First-principles data

WPtS3Te in P3m1, neutral S-on-Pt antisite, 24-atom cell, from the pure elements by rev-vdW-DF2 → energy of formation 0.7 eV
trigonal Al<sub>5</sub>InN<sub>6</sub>(10-10) slab in P31m, trigonal, 14.4 Å thin film by r2SCAN (remark: doubtful: it includes the strain energy of another functional's geometry) → E<sub>surf</sub> 2.3 J m-2
cubic FeGa(110) slab in Pm-3m, cubic, 6.1 Å thin film by PBEsol → electron work function 4.7 eV
Ga4Sb3P in P-43m, Cd substituting for Ga, 1 in 16 by SevenNet-l3i5 (machine-learned potential) → ΔE<sub>sub</sub> 0.1 eV
trigonal ordered Si<sub>0.5</sub>Ge<sub>0.5</sub>(11-20) slab in P3m1, trigonal, 7.9 Å thick hydrogen-passivated film by r2SCAN → ionization potential 4.7 eV
trigonal C<sub>3</sub>HfTi<sub>2</sub> in P-3m1, trigonal, Na incorporated on the Hf sublattice (Na<sub>Hf</sub>), substituted fraction x = 1/4 by r2SCAN → electronic DOS in a window of about ±0.4 eV centered on the Fermi energy 0.260 states/eV per atom
orthorhombic B<sub>2</sub>CoFe(010) slab in Pmc2<sub>1</sub>, orthorhombic, 11.7 Å thin film by PBEsol → average nearest-neighbor distance 1.925 Å, slab thickness between the outermost nuclei 10.65 Å, shortest interatomic distance 1.709 Å
Ga3Al2P3As2 in Cm by GFN1-xTB (tight binding) → bulk modulus B 64 GPa
hexagonal Bi<sub>2</sub>CuZr<sub>6</sub> in P-62m, hexagonal, Hf incorporated on the Zr sublattice (Hf<sub>Zr</sub>) (11-fold site), 5.56% Hf-doped by PBE → cell parameter a 7.849 Å, unit-cell edge length c 3.800 Å, average distance from the dopant site to its 11 nearest neighbors 3.220 Å, change in cell volume per atom -0.038 %
NbW2 in P-3m1, (10-10) surface, 15.6 Å film by rVV10 → electronic DOS in a window of about ±0.2 eV centered on the Fermi energy 0.669 states/eV per atom
Na2Be2O3 in P21/c, (001) surface, 9.8 Å film by PBEsol → ionization potential 4.7 eV
SiGe3C4 in Pm-3m by GFN1-xTB (tight binding) → electronic DOS in a window of about ±0.4 eV centered on the Fermi energy 0.303 states/eV per atom, Voigt–Reuss–Hill shear modulus 131.0 GPa, E<sub>Hill</sub> 317.6 GPa
rock-salt ScN in Fm-3m, (001) surface, 6.8 Å film by HSE06 → calculated VBM–CBM gap 1.2 eV [observed: bulk ScN (Fm-3m): band gap = 0.9 eV]
tetragonal CdGa<sub>2</sub>PdSr in P4/nmm, tetragonal by PBEsol → volume per atom 21 Å3/atom
orthorhombic Si<sub>2</sub>V(001) slab in Fddd, orthorhombic, 8.3 Å thin film by LDA → E<sub>surf</sub> 2.4 J m-2
monoclinic CaNSr in P2/m, monoclinic by r2SCAN → ΔE<sub>f</sub> -0.8 eV atom⁻¹
triclinic Ge<sub>4</sub>SSnTe<sub>4</sub> in P1, triclinic, neutral H in an interstitial position (H<sub>i</sub>), cell size N<sub>atoms</sub> = 30 by r2SCAN → calculated width of the largest electronic gap close to E<sub>F</sub> 0.747 eV, calculated ε(lowest unoccupied) − ε(highest occupied) 0.000 eV
trigonal ordered CdS<sub>0.5</sub>Se<sub>0.5</sub>(11-20) slab in P3m1, trigonal, 4.3 Å thin film by HSE06 → calculated VBM–CBM gap 3.2 eV
La2ScAlO6 in I4/m by SCAN → calculated VBM–CBM gap 4.0 eV
Sc3InN4 in R-3m, neutral N vacancy (next to 6 Sc), 32-atom cell by PBEsol → average outward breathing displacement of the defect's nearest neighbours 0.070 Å, maximum change in position of a host atom 0.071 Å
monoclinic ordered MoS<sub>0.5</sub>Se<sub>1.5</sub> in P2/m, monoclinic by HSE06@PBE → calculated minimum vertical band gap 1.555 eV
Fe2Ni in P-3m1, (10-11) surface, 4.0 Å film by PBEsol → calculated VBM–CBM gap 0.0 eV
wurtzite AsGa(10-10) slab in P6<sub>3</sub>mc, hexagonal, 7.0 Å thin film by PBE0@PBE → conduction band minimum below the vacuum level 3.3 eV [observed: AsGa (F-43m): electron affinity = 4.07 eV (p-type)]
hcp Fe(11-20) slab in P6<sub>3</sub>/mmc, hexagonal, 3.6 Å thin film by PBE (remark: doubtful) → electron work function 3.7 eV [observed: Fe (Im-3m): work function = 4.62 eV]
rhombohedral CdInO<sub>4</sub>Sc(11-20) slab in R3m, rhombohedral, 3.5 Å thin film by LDA → calculated minimum vertical band gap 1.730 eV
orthorhombic MoS<sub>8</sub>Ta<sub>2</sub>W in Pmm2, orthorhombic, neutral Ta monovacancy (V<sub>Ta</sub>) (site 2 of 2), cell size N<sub>atoms</sub> = 24 by r2SCAN+D3(BJ) → average outward breathing displacement of the defect's nearest neighbours 0.051 Å, maximum change in position of a host atom 0.087 Å
Mo<sub>2</sub>S<sub>5</sub>Se<sub>3</sub>W<sub>2</sub>, I incorporated on the Se sublattice (I<sub>Se</sub>) (site 2 of 3) in a sheet, 11.1% I-doped by PBEsol (remark: doubtful) → conduction band minimum below the vacuum level 3.7 eV
orthorhombic YMnO3 in Pnma by PBEsol → maximum site-projected spin moment 3.234 Bohr magnetons [observed: ordered moment = 3.89 μB (for Mn, 1.7 K, neutron powder diffraction)]
orthorhombic Se(110) slab in Pbam, orthorhombic, 14.5 Å thin film by LDA (remark: doubtful: it includes the strain energy of another functional's geometry) → E<sub>surf</sub> 0.2 J m-2 [observed: Se (P3121): mean surface energy = 0.291 J/m² (sessile drop)]
CuAu-ordered InGaP2 in P-4m2, Cd substituting for In, 1 in 8 by PBE → cell parameter a 4.029 Å, unit-cell edge length c 5.785 Å, average distance from the dopant site to its 4 nearest neighbors 2.547 Å, change in cell volume per atom -0.251 %
CuSi2P3 in P3m1, (11-20) surface, 7.5 Å film by PBE → average nearest-neighbor distance 2.240 Å, slab thickness between the outermost nuclei 6.379 Å, shortest interatomic distance 2.151 Å
monoclinic HfN<sub>4</sub>TiZr<sub>2</sub> in P2/m, monoclinic by PET-OMAD-S (machine-learned potential) → Voigt–Reuss–Hill shear modulus 137.0 GPa, E<sub>Hill</sub> 346.9 GPa, polycrystalline Poisson's ratio ν (Hill average) 0.266